Calculated properties

According to HSE06, Rb3VBr7 (Cm) has a computed E<sub>g</sub> (direct) of 1.53 eV.

According to GW (G₀W₀@r²SCAN), InBa<sub>2</sub>O<sub>3</sub>F (P4/nmm, tetragonal) has a computed E<sub>g</sub> (direct) of 4.96 eV, a Z(VBM) of 0.78, a Z factor at the conduction band edge of 0.84, a computed band gap with SOC of 4.23 eV and a computed spin-orbit-corrected direct band-gap energy of 4.91 eV. Measurements on InBa2O3F (P4/nmm) find a band gap of 4.28 eV (powder, diffuse reflectance).

At the HSE06 level, LuKSiS<sub>4</sub> (P2<sub>1</sub>, monoclinic) shows a computed E<sub>g</sub> (direct) of 4.05 eV and a computed band gap with SOC of 3.98 eV.

At the HSE06 level, Ca2CuBe2P3 (P63/mmc) shows a computed E<sub>g</sub> (direct) of 1.43 eV, a computed band gap with SOC of 0.36 eV and a computed spin-orbit-corrected direct band-gap energy of 1.42 eV.

According to HSE06, ZnYCsO<sub>3</sub> (Cmcm, orthorhombic) has a computed E<sub>g</sub> (direct) of 4.71 eV and a computed band gap with SOC of 4.61 eV.

According to GW (G₀W₀@r²SCAN), rutile FeF2 (P42/mnm) has a computed E<sub>g</sub> (direct) of 4.33 eV, a computed band gap with SOC of 4.09 eV, a Z(VBM) of 0.71 and a Z factor at the conduction band edge of 0.83.

According to HSE06, NiZnF<sub>5</sub> (P2<sub>1</sub>/c, monoclinic) has a computed E<sub>g</sub> (direct) of 3.20 eV.

According to HSE06, CaTlSBr (R3m, rhombohedral) has a computed E<sub>g</sub> (direct) of 3.59 eV, a computed band gap with SOC of 2.94 eV and a computed spin-orbit-corrected direct band-gap energy of 3.46 eV.

According to HSE06, BiYO<sub>4</sub> (P2<sub>1</sub>/c, monoclinic) has a computed E<sub>g</sub> (direct) of 2.33 eV, a computed band gap with SOC of 2.30 eV and a computed spin-orbit-corrected direct band-gap energy of 2.36 eV.

At the r²SCAN+rVV10 level, C12H12N4S2 (P21/c) shows a computed E<sub>g</sub> (direct) of 3.06 eV.

At the HSE06 level, C<sub>8</sub>H<sub>7</sub>IO<sub>2</sub>Ru (P-1, triclinic) shows a computed E<sub>g</sub> (direct) of 3.44 eV, a computed band gap with SOC of 3.32 eV and a computed spin-orbit-corrected direct band-gap energy of 3.32 eV.

According to HSE06, VMg<sub>2</sub>CaF<sub>8</sub> (Cmmm, orthorhombic) has a computed E<sub>g</sub> (direct) of 3.89 eV.

According to HSE06, NbTiBiO<sub>6</sub> (P-31c, trigonal) has a computed E<sub>g</sub> (direct) of 3.07 eV, a computed band gap with SOC of 2.42 eV and a computed spin-orbit-corrected direct band-gap energy of 2.55 eV.

According to r²SCAN+rVV10, Cd<sub>2</sub>MgCs<sub>2</sub>Te<sub>4</sub> (C2/m, monoclinic) has a computed E<sub>g</sub> (direct) of 2.15 eV and a computed band gap with SOC of 1.87 eV.

According to r2SCAN, LiRhS2 (P-3m1) has a computed E<sub>g</sub> (direct) of 1.30 eV.

At the HSE06 level, NpTlCl<sub>5</sub> (C2/c, monoclinic) shows a computed E<sub>g</sub> (direct) of 3.16 eV.

At the GW (G₀W₀@r²SCAN) level, ordered Mg<sub>0.25</sub>Hg<sub>0.75</sub>Te (P-43m, cubic) shows a computed E<sub>g</sub> (direct) of 0.80 eV, a Z(VBM) of 0.73, a Z factor at the conduction band edge of 0.75, a computed band gap with SOC of 0.56 eV and a computed spin-orbit-corrected direct band-gap energy of 0.56 eV.

At the HSE06 level, Sr6Bi2SbN (P21/c) shows a computed E<sub>g</sub> (direct) of 0.91 eV, a computed band gap with SOC of 0.68 eV and a computed spin-orbit-corrected direct band-gap energy of 0.68 eV.

According to HSE06, LuNaK<sub>2</sub>P<sub>2</sub> (Ibam, orthorhombic) has a computed E<sub>g</sub> (direct) of 2.42 eV and a computed band gap with SOC of 2.20 eV.

At the HSE06 level, KNF<sub>5</sub> (C2/m, monoclinic) shows a computed E<sub>g</sub> (direct) of 4.42 eV.

According to HSE06, C40H28CuN2O6 (P-1) has a computed E<sub>g</sub> (direct) of 2.27 eV.

At the HSE06 level, AlPO4 (P63mc) shows a computed E<sub>g</sub> (direct) of 7.13 eV and a computed band gap with SOC of 7.12 eV. Experimentally, AlPO4 (phase not stated) has an optical gap of 8.1 eV.

At the HSE06 level, Pt<sub>3</sub>Sr<sub>2</sub>O<sub>8</sub> (C2/m, monoclinic) shows a computed E<sub>g</sub> (direct) of 2.93 eV, a computed band gap with SOC of 2.90 eV and a computed spin-orbit-corrected direct band-gap energy of 2.99 eV.

According to r²SCAN+rVV10, InCmCl<sub>6</sub> (C2, monoclinic) has a computed E<sub>g</sub> (direct) of 3.66 eV.